L10 NiFe in P4/mmm, +1.5% isotropic strain within the (100) plane
functional: GGA-PBEsol
electronic density of states near the Fermi level (within about 0.2 eV): 0.647 states/eV per atom
avg. Fermi velocity v_F: 4.538 10⁵ m/s
spin polarization P close to the Fermi level: -35.75 %
maximum spin magnetic moment on a single atom: 2.566 μ_B
strain-induced change in total energy: 6.617 meV/atom
average in-plane stress (tensile positive): 6.704 GPa
observed: unstrained NiFe (alloy, Fm-3m): ordered moment 2.6 μB (for Fe, neutron diffuse scattering)

Se6 Sn2 V1 in P-3m1
functional: rev-vdW-DF2
electronic density of states near the Fermi level (within about 0.2 eV): 0.396 states/eV per atom
spin polarization P close to the Fermi level: 67.82 %
maximum spin magnetic moment on a single atom: 1.418 μ_B

VPtTe4 in P2/m, -3% biaxial strain in the (100) plane
functional: PBE+D3(BJ)
electronic density of states near the Fermi level (within about 0.2 eV): 0.495 states/eV per atom
spin polarization P close to the Fermi level: 37.59 %
maximum spin magnetic moment on a single atom: 1.508 μ_B
strain-induced change in total energy: 13.22 meV/atom
average in-plane stress (tensile positive): -2.786 GPa

Au3In2Bi in C2/m
functional: WC
electronic density of states near the Fermi level (within about 0.2 eV): 0.375 states/eV per atom

Ag1 Al2 Cu1 in Imm2, at the lattice parameters of NiCuAl2
functional: GGA-PBE
electronic density of states near the Fermi level (within about 0.2 eV): 0.223 states/eV per atom
avg. Fermi velocity v_F: 8.499 10⁵ m/s
ħω_p (directional average): 6.311 eV
bulk resistivity × MFP, directional mean: 13.31 10⁻¹⁶ Ω m²

cubic Laves phase ZrZn2
functional: RPBE
electronic density of states near the Fermi level (within about 0.2 eV): 1.238 states/eV per atom

Nb1 Si2 Ti1 in Pmmm
functional: SCAN
electronic density of states near the Fermi level (within about 0.2 eV): 0.541 states/eV per atom
avg. Fermi velocity v_F: 4.963 10⁵ m/s

Al1 Cu1 in R-3m
functional: GGA-PBEsol
electronic density of states near the Fermi level (within about 0.2 eV): 0.307 states/eV per atom
avg. Fermi velocity v_F: 9.639 10⁵ m/s
relative energy E_rel (reference: P-1 structure): 115.1 meV/atom

ordered Sn0.5Ge0.5 in R-3m, -3% isotropic strain within the (11-20) plane
functional: MS2
electronic density of states near the Fermi level (within about 0.2 eV): 0.163 states/eV per atom
avg. Fermi velocity v_F: 4.562 10⁵ m/s

Ge1 O6 Pb2 Ru1 in I4/m
functional: GGA-PBEsol
electronic density of states near the Fermi level (within about 0.2 eV): 0.459 states/eV per atom
spin polarization P close to the Fermi level: -81.50 %
maximum spin magnetic moment on a single atom: 1.256 μ_B

Co2 Ni1 Si6 in Immm
functional: GGA-PBEsol
electronic density of states near the Fermi level (within about 0.2 eV): 0.233 states/eV per atom

ordered PdIn0.5Al1.5 in Fmm2, +1% isotropic strain within the (100) plane
functional: GGA-PBE
electronic density of states near the Fermi level (within about 0.2 eV): 0.402 states/eV per atom

Al2 Ni1 in Immm, -2.4% isotropic strain within the (001) plane
functional: RPBE
electronic density of states near the Fermi level (within about 0.2 eV): 0.282 states/eV per atom
avg. Fermi velocity v_F: 7.474 10⁵ m/s
strain-induced change in total energy: 6.474 meV/atom
average in-plane stress (tensile positive): -2.690 GPa

Hf4PtZn in C2/m
functional: GGA-PBEsol
electronic density of states near the Fermi level (within about 0.2 eV): 0.631 states/eV per atom

rhombohedral elemental antimony, external pressure of 2 GPa
functional: GGA-PBE
remark: doubtful
electronic density of states near the Fermi level (within about 0.2 eV): 0.097 states/eV per atom

Ni1 Pt1 in P-6m2
functional: GGA-PBEsol
electronic density of states near the Fermi level (within about 0.2 eV): 1.694 states/eV per atom
avg. Fermi velocity v_F: 2.458 10⁵ m/s
spin polarization P close to the Fermi level: -74.31 %
maximum spin magnetic moment on a single atom: 0.801 μ_B
ħω_p (directional average): 6.217 eV
ħω_p,ab: 6.748 eV
observed: Ni0.5Pt0.5 (alloy, Fm-3m): ordered moment 0.28 μB (for Ni, magnetic diffuse neutron scattering)